Calculated properties

Task: estimate the PBE result for monoclinic Sn2Cd3Pt3 in Pm, No. 6.
Answer: V/N 20.8 A^3/atom

Task: estimate the MACE-MPA-0+D3(BJ) (machine-learned potential) result for cubic SrTiO3 in Pm-3m.
Answer: V/N 12.0 A^3/atom
When SrTiO3 (Pm-3m) is measured, the volume is 11.91 Å³/atom (diffraction).

Task: estimate the LDA result for gamma-molybdenum monocarbide in P-6m2, No. 187.
Answer: V/N 10.0 A^3/atom

Q: What does PBEsol give for Pb2OF2 in Cmmm?
A: The V/N is 17.5 A^3/atom.
Experiment gives Pb2OF2 (P42/nmc) a volume of 19.02 Å³/atom (diffraction).

Q: What does LDA give for CaCu5-type YCu5 in P6/mmm (-1% biaxial strain in the (0001) plane)?
A: The V/N is 13.7 A^3/atom.
In experiments on unstrained YCu5 (P6/mmm), the volume is 14.81 Å³/atom (diffraction).

Q: What does PBEsol give for monoclinic Ti3ZrSi4 in Pm, No. 6 (+1.5% (001) biaxial strain)?
A: The V/N is 15.5 A^3/atom.

Q: What does PBE give for tetragonal Ni2Ru3 in P4/mmm, No. 123?
A: The V/N is 12.7 A^3/atom.

Task: estimate the EAM (force field) result for tetragonal AlFeCo2 in P4/mmm, No. 123.
Answer: V/N 12.2 A^3/atom

Task: estimate the PET-OMat-S (machine-learned potential) result for hexagonal Ag3Hf in P63/mmc, No. 194.
Answer: V/N 18.9 A^3/atom

Q: What does SevenNet-l3i5 (machine-learned potential) give for δ-TiH2 in Fm-3m?
A: The V/N is 7.2 A^3/atom.
In the lab, TiH2 (Fm-3m) shows a volume of 7.25 Å³/atom (diffraction).

Task: estimate the PBEsol result for orthorhombic Ga2PAs in Cmm2, No. 35 (under uniaxial strain of -1% in the [100] direction).
Answer: V/N 21.2 A^3/atom

Q: What does LDA give for hexagonal MoWN2 in P63/mmc, No. 194?
A: The V/N is 9.8 A^3/atom.

Task: estimate the PET-OMat-S (machine-learned potential) result for hexagonal NbTa2C3 in P-6m2, No. 187.
Answer: V/N 13.3 A^3/atom

Q: What does LDA give for trigonal SnSi5C6 in P3m1, No. 156 (under uniaxial strain of -1.5% in the [11-20] direction)?
A: The V/N is 11.0 A^3/atom.

Q: What does LDA give for Zn4SeTe3 in P4mm?
A: The V/N is 24.9 A^3/atom.

Q: What does PET-MAD-S 1.6 (machine-learned potential) give for Si5GeN8 in Cc (-0.8% uniaxial strain along [100])?
A: The V/N is 10.7 A^3/atom.

Q: What does r²SCAN give for tetragonal yttrium oxide in P-421c, No. 114 (+0.8% (110) biaxial strain)?
A: The V/N is 18.0 A^3/atom.
Experimentally, unstrained Y2O3 (Ia-3) has a volume of 14.90 Å³/atom (295 K, diffraction).

Q: What does SevenNet-l3i5 (machine-learned potential) give for As2O3 in P-3m1 (remark: doubtful: it relaxed to a cell whose proportions differ from the given one's by over 8%)?
A: The V/N is 11.0 A^3/atom.
In experiments on As2O3 (P21/c), the volume is 16.56 Å³/atom (diffraction).

Task: estimate the LDA result for AlTaAs2I2 in Pm (at 1 GPa).
Answer: V/N 24.1 A^3/atom

Task: estimate the PET-OMAD-S (machine-learned potential) result for tetragonal SnGeSi14 in P-42m, No. 111 (under uniaxial strain of +3% in the [001] direction).
Answer: V/N 21.2 A^3/atom

Task: estimate the revPBE+D3(BJ) result for Cd2SeTe in R3m (+2% biaxial strain in the (0001) plane).
Answer: V/N 31.8 A^3/atom

Task: estimate the rigid-ion Morse (force field) result for cubic manganese chromite in F-43m, No. 216 (-1% (001) biaxial strain).
Answer: V/N 10.9 A^3/atom
Experiment gives unstrained MnCr2O4 (Fd-3m) a volume of 10.72 Å³/atom (diffraction).

Q: What does PBEsol give for trigonal TiSi3C4 in P3m1, No. 156?
A: The V/N is 11.0 A^3/atom.

Q: What does optB88-vdW give for rhombohedral SnGeSc2Te5 in R3m, No. 160?
A: The V/N is 31.7 A^3/atom.

Task: estimate the PBE+D3(BJ) result for diaspore (HAlO2) in Pnma, No. 62.
Answer: V/N 7.4 A^3/atom
In the lab, it shows a volume of 7.38 Å³/atom (diffraction).

Task: estimate the PBE result for rhombohedral ZnPbS2 in R-3m, No. 166.
Answer: V/N 21.4 A^3/atom

Q: What does MACE-MPA-0 (machine-learned potential) give for Ta3Nb5N8 in P3m1?
A: The V/N is 10.9 A^3/atom.

Q: What does PBE+D3 give for 3R-gallium selenide?
A: The V/N is 25.2 A^3/atom.
As measured, GaSe (P63/mmc) has a volume of 24.13 Å³/atom (diffraction).

Task: estimate the PET-OMat-S (machine-learned potential) result for VGeSi in F222.
Answer: V/N 13.8 A^3/atom

Q: What does PET-MAD-S 1.6+D3(BJ) (machine-learned potential) give for hexagonal AlScN2 in P-6m2, No. 187?
A: The V/N is 11.6 A^3/atom.

Q: What does r²SCAN give for trigonal MoSnPbO6 in P312, No. 149?
A: The V/N is 14.3 A^3/atom.

Q: What does PBE give for orthorhombic TiHfSr2O6 in Amm2, No. 38?
A: The V/N is 13.4 A^3/atom.